{"compound": "NiPt", "space_group": "R-3m, rhombohedral", "system": "+2% biaxial strain in the (0001) plane", "method": "SevenNet-0 (machine-learned potential)", "energy relative to the unstrained cell [meV/atom]": 13.55, "mean in-plane stress, positive in tension [GPa]": 7.522}
{"compound": "ScGe2SbTe5", "space_group": "P3m1, trigonal", "system": "at 4 GPa", "method": "LDA", "volume [Å³ per atom]": 26.0}
{"compound": "ordered Sn0.5Si1.5GeC", "space_group": "Pm, monoclinic", "method": "PBE", "energy of formation [eV per atom]": 0.21}
{"compound": "GeO", "space_group": "Pbcm, orthorhombic", "method": "rev-vdW-DF2", "density [g/cm³]": 4.829, "mean distance to the nearest neighbour [Å]": 1.954, "lattice constant a [Å]": 5.463, "lattice constant b [Å]": 5.059, "lattice constant c [Å]": 4.411, "mean distance from the Ge site to its 4 nearest neighbours [Å]": 2.129}
{"compound": "LaCoAs3", "space_group": "C2/m, monoclinic", "system": "on the lattice of LaCoP3", "method": "PBEsol", "density of states within about 0.2 eV of the Fermi level [states/eV per atom]": 0.544}
{"compound": "K3Cl2Br", "space_group": "P-6m2, hexagonal", "method": "MACE-MPA-0 (machine-learned potential)", "energy of formation [eV per atom]": -1.96}
{"compound": "CdSe", "system": "atomically thin sheet", "method": "optB88-vdW", "remark": "doubtful", "ionization potential [eV]": 6.30}
{"compound": "D03 Fe3Ga", "system": "spins ferromagnetic", "method": "PBEsol", "volume [Å³ per atom]": 11.4, "measured": "Fe3Ga (Pm-3m): volume 12.67 Å³/atom (diffraction)"}